hexagonal SnGe (P6₃mc), -1.2% biaxial strain parallel to (112̄0) by DFT-LDA => V/N 28 Å^3/atom
orthorhombic BaPbZr₂O₆ (Amm2) by DFT (PBE) => V/N 15 Å^3/atom
orthorhombic MgSiN₂ (Pna2₁), -0.5% biaxial strain parallel to (010) by DFT (PBE) => V/N 11 Å^3/atom
rhombohedral ScAlO₃ (R3c), at 4 GPa by AM05 => V/N 10 Å^3/atom; vs measured: ScAlO3 (Pnma) at ambient pressure: volume 9.30 Å³/atom (293 K, diffraction)
orthorhombic Eu₂MgO₃ (Immm) by MACE-MPA-0 (machine-learned potential) => V/N 14 Å^3/atom
Sn2Ge2SeTe3 (Cm) by PET-OMat-S (machine-learned potential) => V/N 30 Å^3/atom
In2PAs (P3m1) by PET-OMat-S+D3(BJ) (machine-learned potential) => V/N 27 Å^3/atom
orthorhombic BaSrZr₂O₆ (Pmm2), +1.5% biaxial strain parallel to (001) by rigid-ion Morse (force field) (remark: doubtful) => V/N 15 Å^3/atom
Ge2InGaTe5 (P3m1), at 3 GPa by DFT-LDA => V/N 25 Å^3/atom
diopside (CaMgSi2O6) (C2/c), -1% biaxial strain in the (001) plane by MACE-MPA-0+D3(BJ) (machine-learned potential) => V/N 11 Å^3/atom; vs measured: unstrained CaMgSi2O6 (C2/c): volume 10.98 Å³/atom (diffraction)
tetragonal Ca₂MgPbGe₂ (P4̄m2), -1.2% biaxial strain parallel to (110) by MACE-MPA-0 (machine-learned potential) => V/N 28 Å^3/atom
tetragonal WMoO₆ (P4/mmm), at 5 GPa by DFT (PBE) => V/N 14 Å^3/atom